{"formula": "C15 ScIr2", "sg": "Fd-3m, No. 227", "xc": "AM05", "atomic volume [A^3/atom]": 16.3, "lab value": "volume 16.53 Å³/atom (diffraction)"}
{"formula": "B2 TlBr", "xc": "optB88-vdW", "atomic volume [A^3/atom]": 31.9, "lab value": "volume 31.52 Å³/atom (diffraction)"}
{"formula": "VCo3", "sg": "P63/mmc, No. 194", "xc": "RPBE", "atomic volume [A^3/atom]": 11.3, "lab value": "VCo3 (P6/mmm): volume 11.21 Å³/atom (diffraction)"}
{"formula": "orthorhombic BaH2", "xc": "DFT-LDA", "atomic volume [A^3/atom]": 16.9, "lab value": "volume 18.54 Å³/atom (diffraction)"}
{"formula": "VCl3", "sg": "R-3, No. 148", "xc": "B3LYP", "atomic volume [A^3/atom]": 42.7, "lab value": "volume 22.62 Å³/atom (diffraction)"}
{"formula": "Na2CdGe2S6", "sg": "Cc, No. 9", "xc": "HSE", "atomic volume [A^3/atom]": 24.8, "lab value": "volume 23.93 Å³/atom (293 K, diffraction)"}
{"formula": "tetragonal Mn2Sb", "sg": "P4/nmm, No. 129", "xc": "r2SCAN+rVV10", "atomic volume [A^3/atom]": 18.3, "lab value": "volume 18.17 Å³/atom (diffraction)"}
{"formula": "Ba3Tb2P4S16", "sg": "Pbcn, No. 60", "xc": "rev-vdW-DF2", "atomic volume [A^3/atom]": 24.6, "lab value": "volume 24.74 Å³/atom (293 K, diffraction)"}